DFT results

r2SCAN predicts that cubic InRh₂Zn (space group No. 225) (on the lattice of FeRh2In) (remark: without LO-TO splitting) has a highest optical phonon frequency at Γ of 206 cm-1.

PBEsol gives orthorhombic CdHfMg₅O₈ (space group No. 71) an average volume per atom of 11.1 Å^3/atom.

PBEsol predicts that tetragonal AgMg₄Sc (space group No. 123) (remark: without LO-TO splitting) has a highest optical phonon frequency at Γ of 249 cm-1.

As measured, AlN (P63mc) has a refractive index of 2.15 (wurtzite, 300 K, infrared). HSE06+BSE gives wurtzite AlN (space group P63mc) a n(589 nm) with excitonic effects of 2.149.

r²SCAN+D4 gives orthorhombic Ag₂AsCs₄P (space group No. 38) (remark: doubtful) an average electronic part of the relative permittivity of 6.106 and a static refractive index n(0) averaged over directions of 2.471.

PET-MAD-S 1.6 (machine-learned potential) gives BaInAlTe4 (space group P4/nbm) (remark: without LO-TO splitting) a highest optical phonon frequency at Γ of 321 cm-1.

MACE-MPA-0 (machine-learned potential) predicts that cubic Mo₄TaZr (space group No. 216) has a formation energy per atom of -0.06 eV/atom.

PBEsol gives monoclinic O₆Sr₂TiZr (space group No. 12) (+1.6% biaxial strain in the (001) plane) a min. optical phonon freq. at Γ (imag. as negative) of 35.28 cm-1, an average electronic part of the relative permittivity of 5.378 and a static refractive index n(0) averaged over directions of 2.319.

BEEF-vdW predicts that trigonal CSe₂TaTi (space group No. 156) (remark: without LO-TO splitting) has a highest optical phonon frequency at Γ of 550 cm-1.

HSE06 predicts that rhombohedral Mg₇Se₂Te₅ (space group No. 160) has an average volume per atom of 31.5 Å^3/atom.

GW (G0W0 from HSE06) predicts that CaCu2SiSe4 (space group I-42m) (remark: doubtful: the k-mesh, or the interpolation on it, may be too coarse) has a computed bandgap energy of 2.40 eV.

r²SCAN+rVV10 predicts that trigonal NbSe₂Te₂W (space group No. 156) (remark: without LO-TO splitting) has a highest optical phonon frequency at Γ of 293 cm-1.

r2SCAN predicts that trigonal C₄SiTaTi₂ (space group No. 156) (-1.6% uniaxial strain along [0001]) has a mean transverse normal strain of 0.502 %.

mTASK predicts that BaSrW2O8 (space group I-4) (remark: doubtful) has an electron effective mass of 4.42 mₑ.

HSE06 gives Sr2Cu2SiGe (space group P-6m2) a bulk elastic modulus of 56 GPa.

PBEsol gives hexagonal AgAuBa₂P₂ (space group No. 187) (remark: without LO-TO splitting) a highest optical phonon frequency at Γ of 236 cm-1.

HISS predicts that delafossite CoO₂Pt (+3% biaxial strain in the (10-10) plane) has an average volume per atom of 10.5 Å^3/atom.

r2SCAN gives YNbSe4 (space group I41/a) an electron effective mass of 1.05 mₑ.

mBEEF gives Bi2O2ClI (space group P4mm) a formation energy per atom of -1.16 eV/atom.

PBEsol gives CaB2SiO6 (space group R-3) (+1% biaxial strain in the (11-20) plane) a min. optical phonon freq. at Γ (imag. as negative) of 180.9 cm-1, an average electronic part of the relative permittivity of 3.176 and a static refractive index n(0) averaged over directions of 1.782.

PET-OMat-S (machine-learned potential) predicts that monoclinic CoFe₂Pd₃ (space group No. 10) has a Hill-averaged shear modulus GH of 71.59 GPa, a Hill Young's modulus EH of 184.4 GPa, a Hill-averaged Poisson ratio of 0.288, a speed of sound (longitudinal, polycrystalline) of 4.918 km s⁻¹, a polycrystalline transverse sound velocity of 2.685 km s⁻¹ and a ΘD (elastic) of 373.0 K.

PET-OMAD-S (machine-learned potential) gives tetragonal beryllium sulphide (space group No. 136) an average volume per atom of 14.8 Å^3/atom.

r2SCAN gives tetragonal As₄In₅Sb (space group No. 119) a bulk elastic modulus of 54 GPa.

Stillinger-Weber (force field) predicts that Cd3HgSeTe3 (space group R3m) has a bulk elastic modulus of 45 GPa.

PBEsol predicts that WO3 (space group P-421m) (-1.5% biaxial strain in the (001) plane) (remark: doubtful: the cell's symmetry or starting geometry may have kept it from a lower structure; without LO-TO splitting) has a highest optical phonon frequency at Γ of 1059 cm-1.

HSE06 gives tetragonal AuInSc₂ (space group No. 123) a bulk elastic modulus of 89 GPa.

As measured, Ca2CuO3 (Immm) has a highest zone-centre phonon of 670 cm⁻¹ (powder, FTIR transmission). CHGNet 0.3.0 (machine-learned potential) predicts that orthorhombic dicalcium cuprate (space group No. 71) (remark: without LO-TO splitting) has a highest optical phonon frequency at Γ of 600 cm-1.

r²SCAN+SOC gives monoclinic CuInPd (space group No. 11) an average volume per atom of 15.6 Å^3/atom.

LDA gives HfTi3N2 (space group Imma) a formation energy per atom of -1.76 eV/atom.

PBEsol gives CsKNaSb (space group P-3m1) (-1.5% uniaxial strain along [11-20]) a min. optical phonon freq. at Γ (imag. as negative) of 35.76 cm-1.

r2SCAN gives Ta3Nb5Pt2 (space group Amm2) an average DOS within approximately ±0.2 eV of the Fermi level of 1.049 states/eV per atom.

DD-RSH-CAM predicts that orthorhombic Br₄CsCu₂Li (space group No. 23) (+1% uniaxial strain along [100], other dimensions held) (remark: doubtful: the differences between the cells may be largely numerical noise or rounding) has a computed Eg (direct) of 6.510 eV.